First-principles data

compound & symmetry & case & functional & remark & computed band gap [eV] & experiment \\
\hline
rock-salt KCl & Fm-3m & - & GW (G0W0@PBE) & - & 8.18 & band gap = 8.5 eV (NaCl structure, approximate value) \\
Cu3Au-type PtCu$_3$ & - & -1.2% [001] uniaxial strain & r²SCAN & - & 0.00 & unstrained PtCu3 (ordered L1_2, Pm-3m): band gap = 0 eV (metallic, no gap) \\
antifluorite potassium selenide & - & - & PBE+D3(BJ) & - & 2.26 & - \\
ZrTi$_2$HfN$_4$ & P4mm, #99 & - & revPBE & - & 0.00 & - \\
MgZn$_2$Se$_2$Te & P3m1, #156 & - & PBE0 & - & 2.53 & - \\
antifluorite lithium selenide & - & - & HSE06@PBE & - & 3.79 & - \\
LaAl$_4$ & I4/mmm, #139 & in the SrAl$_4$ lattice & GGA-PBEsol & - & 0.00 & - \\
TaWTiRu & F-43m, #216 & - & AM05 & - & 0.00 & - \\
α-NiS & P63/mmc & - & vdW-DF2 & - & 0.00 & band gap = 0.15 eV (hexagonal NiAs-type, low-temperature phase, single crystal, optical reflectivity) \\
MoRuSi & F-43m & - & r²SCAN & - & 0.00 & - \\
B1 barium telluride & - & -0.75% [001] uniaxial strain & GGA-PBEsol & - & 1.42 & - \\
B1 calcium telluride & - & -3% biaxial (111) strain at constant perpendicular cell length & HSE06 & - & 1.94 & unstrained CaTe (Fm-3m): optical gap = 4.1 eV \\
silver (Ag) & - & -1.5% (001) biaxial strain & revPBE & - & 0.00 & unstrained Ag (Fm-3m): band gap = 0 eV (a metal, no gap) \\
AgNCO & R3m, #160 & - & GW (G0W0@PBE) & - & 3.67 & - \\
AlBP2 & P3m1 & - & GGA-PBEsol & - & 0.29 & - \\
Föppl-structure lithium peroxide & - & - & HSEsol & - & 4.35 & optical gap = 3.0 eV (powder, 295 K, UV/Vis diffuse reflectance) \\
α-quartz silica & P3$_1$21, #152 & -1.5% (0001) biaxial strain & HSE06@PBE & - & 7.76 & unstrained SiO2 (α-quartz, P3121): band gap = 8.9 eV \\
B2 RuGa & Pm-3m & at 4.5 GPa & r²SCAN & - & 0.00 & - \\
GaAl$_2$P$_2$As & P3m1, #156 & +1% (0001) biaxial strain & GLLB-SC & - & 2.45 & - \\
CaSTe4 & Cmcm & - & SCAN & - & 0.00 & - \\
SrGaSiH & P3m1, #156 & - & GGA-PBEsol & - & 0.27 & - \\
w-BN & P63mc & -2.4% biaxial strain in the (10-10) plane & GW (G0W0@PBE) & - & 6.61 & unstrained BN (h-BN, P63/mmc): band gap = 5.9 eV (approximate) \\
zinc-blende ZnSe & F-43m & - & GGA-PBE & - & 1.15 & band gap = 2.67 eV (cubic, 300 K) \\
2H-silicon & - & +2.4% [11-20] uniaxial strain & HSE06 & doubtful: the step to a band edge, which was taken from another method's bands, may not hold here & 0.59 & unstrained Si (4-layer polytype, P63/mmc): band gap = 1.2 eV (optical transmission) \\
cubic boron arsenide & F-43m, #216 & +0.8% (111) biaxial strain & optB88-vdW & - & 1.31 & unstrained BAs (cubic, F-43m): band gap = 1.81 eV \\
ScInAlN3 & P3m1 & - & r²SCAN+rVV10 & - & 2.09 & - \\
Zn$_2$STe & P-4m2, #115 & +1.2% (001) biaxial strain & LDA & - & 0.89 & unstrained ZnS0.5Te0.5 (alloy): band gap = 2.36 eV \\
rock-salt cesium fluoride & Fm-3m, #225 & - & GGA-PBEsol & - & 5.41 & band gap = 9.8 eV (NaCl structure) \\
Al$_2$AsP & P-4m2, #115 & (2+2) SL & vdW-DF2 & - & 1.77 & - \\
rock-salt magnesium telluride & - & - & GGA-PBEsol & - & 0.44 & MgTe (phase not stated): band gap = 3.49 eV \\
CsLiF$_2$ & P4/mmm, #123 & - & HSE06@PBE & - & 5.71 & - \\
rock-salt lithium chloride & Fm-3m, #225 & - & GW (G0W0@PBE) & - & 9.24 & band gap = 9.5 eV (approximate, exciton absorption not clearly separated, optical absorption) \\